Calculated properties

crystal  symmetry  case  functional  workfunction [eV]  measured
LaNiPdSi2  I-4m2  (001) facet, La termination above Si  r²SCAN  2.36  -
V3Au2  I4/mmm  (103) surface, ending in V over Au  r²SCAN  4.10  -
B2CrMo2  P4/mbm  (100) facet, a half-occupied layer of Cr termination above B  r²SCAN  4.31  -
Au2Ti  I4/mmm  (101) facet, a half-occupied layer of Au termination above Ti  r²SCAN  4.43  -
C3Hf2Ta2  C2/m  (20-1) facet, Hf termination above C  r²SCAN  3.73  -
C3Ti5V  C2/m  (010) facet, 3 Ti termination above Ti4V2C6  r²SCAN  3.45  -
C40 Si2Ta  -  (10-11) facet, Si termination above TaSi  r²SCAN  4.57  Si2Ta (P6422): work function 4.75 eV
tau7-Al3Fe2Si3  -  (010) facet, Al termination above Fe4Al4Si6  r²SCAN  4.53  -